Computed values

With SevenNet-l3i5 (machine-learned potential), we obtain for AgCu7 (P4/mmm, #123) a lowest optical-branch frequency at the BZ center (negative for an imaginary mode) of 59.41 1/cm.

With non-SCC DFTB (tight binding), we obtain for low cristobalite (silicon dioxide) (+1% (001) biaxial strain) an atomic volume of 13.9 Å³/atom. In the lab, unstrained SiO2 (P41212) shows a volume of 14.11 Å³/atom (10 K, diffraction).

Calculations on PdSe2F (C2221) (+2% uniaxial strain along [100]) with PBEsol+DMFT yield a maximum long-time d-shell magnetic moment in the paramagnetic phase of 0.147 μB, a largest instantaneous d-shell moment m_inst of 1.005 μB and a quasiparticle mass enhancement 1/Z of 1.179.

With r2SCAN+D3(BJ), we obtain for CaMg2NAs (P4/mmm, #123) an enthalpy of formation of -1.04 eV atom⁻¹.

Calculations on Be2Zn4Se4STe (P1, #1) with DD-r2SCANH yield a theoretical band gap Eg of 3.20 eV.

Calculations on Cu3Sn (Pm-3m) with TPSS yield a theoretical band gap Eg of 0.00 eV. In the lab, Cu3Sn (phase not stated) shows a band gap of 0 eV (a metal, no gap).

Calculations on Sc2SbTe (P4/mmm, #123) with r2SCAN meta-GGA yield an in-plane ρ0 × λ (⊥ c) of 17.67 10⁻¹⁶ Ω m², a ρλ figure of merit for c-axis transport of 17.50 10⁻¹⁶ Ω m² and an E − E(R-3m) of 5.94 meV atom⁻¹.

With PET-MAD-S 1.6 (machine-learned potential), we obtain for Ta4WV (P4/mmm, #123) (remark: without LO-TO splitting) a top zone-centre optical mode of 225 1/cm.

Calculations on Mo2W2Se7S (Cm, #8) (uniaxial [001] strain of -1%) with rVV10 yield an atomic volume of 20.9 Å³/atom.

With GGA-PBEsol, we obtain for EuAg5 (F-43m, #216) a crystal density of 9.814 g/cc, an average nearest-neighbour interatomic distance of 2.894 Å, a unit-cell parameter a of 7.763 Å and a mean distance d_avg of the 16 nearest atoms from the Eu site of 3.255 Å.

Calculations on zinc blende aluminium phosphide (F-43m, #216) (uniaxial [110] strain of +1%) with GGA-PBEsol (remark: without LO-TO splitting) yield a top zone-centre optical mode of 434 1/cm. Experiment gives unstrained AlP (zincblende, F-43m) a zone-centre TO phonon of 54.5 meV, or 440 cm⁻¹.

With rigid-ion Morse (force field), we obtain for CaO (calcia) (-2% (110) biaxial strain) a lowest optical-branch frequency at the BZ center (negative for an imaginary mode) of 384.2 1/cm.

Calculations on Ca3Mg (Pm-3m, #221) with HSE06 hybrid DFT (remark: doubtful: it includes the strain energy of another functional's geometry) yield an enthalpy of formation of 0.01 eV atom⁻¹.

With evGW0@r2SCAN, we obtain for SrCaAuSb (F-43m, #216) (uniaxial [100] strain of -0.75%) a theoretical band gap Eg of 0.78 eV.

Calculations on titanite-type CaGe2O5 (C2/c) (-1% biaxial strain in the (001) plane) with rigid-ion Morse (force field) yield an atomic volume of 11.7 Å³/atom. In the lab, unstrained CaGe2O5 (P1) shows a volume of 11.28 Å³/atom (diffraction).

With r2SCAN+D3(BJ), we obtain for ZrPt2SSe5 (P3m1, #156) (uniaxial [0001] strain of +1.5%) a unit-cell parameter a of 3.702 Å, a unit-cell parameter c of 16.79 Å, a crystal density of 7.568 g/cc, an average nearest-neighbour interatomic distance of 2.546 Å, a shortest S nearest-neighbour distance of 2.435 Å and a first-shell S bond distance (max.) of 2.435 Å.

Calculations on Sc4Au3In (R-3m) with GGA-PBEsol yield a theoretical band gap Eg of 0.00 eV.

Calculations on HfZrIr4Ga2 (Cmmm, #65) with GGA-PBEsol yield an atomic volume of 15.5 Å³/atom.

With GGA-PBEsol, we obtain for BaMnSb (P4/nmm, #129) (remark: not the ground state) a lowest optical-branch frequency at the BZ center (negative for an imaginary mode) of 37.73 1/cm.

With HISS, we obtain for LaCuO2 (P63/mmc) (remark: without LO-TO splitting) a top zone-centre optical mode of 724 1/cm. As measured, LaCuO2 (3-layer polytype, R-3m) has a highest zone-centre phonon of 652 cm⁻¹ (powder, Raman).

Calculations on beta-elemental tin (I4_1/amd, #141) (+2% (110) biaxial strain) with HSE06 hybrid DFT yield a D(E) averaged from about 0.2 eV below to about 0.2 eV above EF of 0.426 states/eV per atom, a mean Fermi velocity ⟨vF⟩ of 14.09 10⁵ m/s, a strain energy per atom of 6.880 meV atom⁻¹ and an average in-plane stress (tensile positive) of 1.968 GPa.

Calculations on Sc2HfN3 (P-3m1) with GGA-PBEsol yield an atomic volume of 11.2 Å³/atom.

Calculations on V5Si (R-3m, #166) with HSE06 hybrid DFT (remark: doubtful: the cells may differ in a second way, such as a distortion that only some of them made, so their differences needn't come from the stated change) yield a D(E) averaged from about 0.2 eV below to about 0.2 eV above EF of 0.619 states/eV per atom.

With N12, we obtain for PtNi4 (I4/m, #87) (uniaxial [110] strain of -3%) a D(E) averaged from about 0.2 eV below to about 0.2 eV above EF of 1.512 states/eV per atom, an electron spin polarization in an energy window around EF of -73.87 % and a highest spin moment of any atom of 0.605 μB.